| Compound | Symmetry | System | Functional | Cell volume per atom [Å³/atom] | measured |
|---|---|---|---|---|---|
| RbMgCoF6 | Imma, #74 | - | r2SCAN meta-GGA | 13.8 | - |
| Ta4C3Sb2 | P-3m1 | - | r2SCAN+rVV10 | 15.7 | - |
| LiTl2O2F3 | P-3m1, #164 | - | r2SCAN meta-GGA | 18.3 | - |
| Ti7O10 | C2/m, #12 | - | r2SCAN meta-GGA | 10.2 | - |
| L12 Pd3Cu | - | - | DFT (PBE) | 14.6 | - |
| RbF·2H2O | I4/mcm | - | r2SCAN+rVV10 | 10.5 | - |
| Tl3SrBr5 | P41 | - | r2SCAN+rVV10 | 32.5 | - |
| FeVO(PO4) | C2/c, #15 | - | PBE+U | 11.6 | - |
| LiTl9Mn3F24 | R3m, #160 | - | r2SCAN+U | 16.8 | - |
| CsCuNiF6 | Imma, #74 | - | r2SCAN meta-GGA | 14.6 | - |
| rock-salt caesium hydride | - | ISPIN = 1 | r2SCAN+rVV10 | 31.1 | CsH (Fm-3m): volume = 32.40 Å³/atom (diffraction) |
| SrV2O6 | I4/mmm | - | r2SCAN+rVV10 | 12.8 | SrV2O6 (Pnma): volume = 12.49 Å³/atom (diffraction) |
| KNiFeCl6 | P21/m, #11 | - | r2SCAN+U+rVV10 | 22.7 | - |
| Rb2LiScBr6 | Fm-3m, #225 | - | r2SCAN meta-GGA | 30.8 | - |
| BaAl2O(BO3)2 | R32, #155 | - | HSE06 hybrid DFT | 14.9 | - |
| ScB2C | Pbam, #55 | - | DFT (PBE) | 9.3 | - |
| Li4VTcO8 | F-43m | - | r2SCAN meta-GGA | 10.2 | - |
| (N2O4)(Cl2) | P21/c, #14 | - | r2SCAN+D4 | 17.9 | - |
| LaOs2P2 | P4/nmm, #129 | - | r2SCAN meta-GGA | 16.9 | - |
| NiTa2Se7 | C2/m, #12 | - | r2SCAN+rVV10 | 21.6 | - |
| CoVO(PO4) | C2/c, #15 | - | DFT (PBEsol) | 10.7 | - |
| NaMnF4 | C2/c, #15 | - | r2SCAN+U | 12.3 | NaMnF4 (P21/c): volume = 12.81 Å³/atom (diffraction) |
| GeSbI2 | R-3m | - | r2SCAN+rVV10 | 35.0 | - |
| Mg3FeH6 | Cmcm, #63 | - | r2SCAN meta-GGA | 8.5 | - |
| Na2FeP | P4/nmm | - | r2SCAN meta-GGA | 21.6 | - |
| Li9Rh4Cd2In5 | Pmm2, #25 | - | r2SCAN+rVV10 | 16.4 | - |
| Bi3Te3BrCl2 | P63cm | - | r2SCAN+rVV10 | 33.9 | - |
| RbScS2 | R-3m, #166 | - | DFT (PBE) | 24.6 | volume = 23.98 Å³/atom (293 K, diffraction) |
| Be2(BO3)Br | R32, #155 | - | r2SCAN+rVV10 | 13.3 | - |
| Rb2KVF6 | P21/c, #14 | - | r2SCAN+U | 17.4 | Rb2KVF6 (Fm-3m): volume = 17.36 Å³/atom (diffraction) |
| Na4TlCl5 | Cmcm, #63 | - | r2SCAN+rVV10 | 23.6 | - |
| Sr4Fe2Ti2O11 | Cc, #9 | - | r2SCAN meta-GGA | 12.7 | - |